Calculated properties

Measurements on unstrained Ba1 Ge1 Mn1 (P4/nmm) find a volume of 26.93 Å³/atom (diffraction). When Ba1 Ge1 Mn1 (P4/nmm, tetragonal) ((001) in-plane biaxial strain of -0.8%) is calculated with PBE, the average volume per atom is 29.5 Å3/atom.